NbW2S6 (space group Cm) by DFT-HSE06 -> DOS within ~0.2 eV of E_F 0.242 states/eV per atom
Re2Pt2Se5Te3 (space group P3m1) by r2SCAN+rVV10 -> DOS within ~0.4 eV of E_F 0.378 states/eV per atom, spin polarization near E_F -3.34 %
WSTe (space group Aem2), on the lattice of HfSTe by rev-vdW-DF2 -> DOS within ~0.2 eV of E_F 0.433 states/eV per atom
TaMoW2 (space group Fm-3m) by vdW-DF2 -> frequency of the lowest Γ-point optical mode (negative values denote imaginary frequencies) 155.5 cm⁻¹
BiZnSbO (space group P4/nmm) by WC (remark: doubtful: it includes the strain energy of another functional's geometry) -> formation energy from the elements -0.43 eV atom⁻¹
H8TiN2F6 (space group P-3m1), at 1 GPa by HSE06+D3 -> unit-cell edge length a 5.866 Å, unit cell dimension c 4.628 Å, ρ_calc 2.384 g/cm3, average nearest-neighbor distance ⟨d_NN⟩ 1.369 Å, shortest F–neighbor distance in the first coordination shell 1.868 Å, relative volume change -2.748 % [measured: H8TiN2F6 (P-3m1) at ambient pressure: a = 5.92, c = 4.702 Å (diffraction)]
CsRb3Gd4Te8 (space group R-3m) by DFT-HSE06 -> magnetization M 1.75 μB per atom
Al5PAs4 (space group Imm2) by MACE-MPA-0 (machine-learned potential) (remark: without LO-TO splitting) -> highest-frequency Γ mode without LO–TO splitting 402 cm⁻¹